Calculated properties

According to PET-OMat-S (machine-learned potential), GeZn2O4 (I-42m, #121) has a volume of 13.7 Å³/atom. As measured, GeZn2O4 (R-3) has a volume of 13.41 Å³/atom (diffraction).

At the PBEsol level, ScTaO4 (Pnc2, #30) shows a formation energy of -3.25 eV/atom.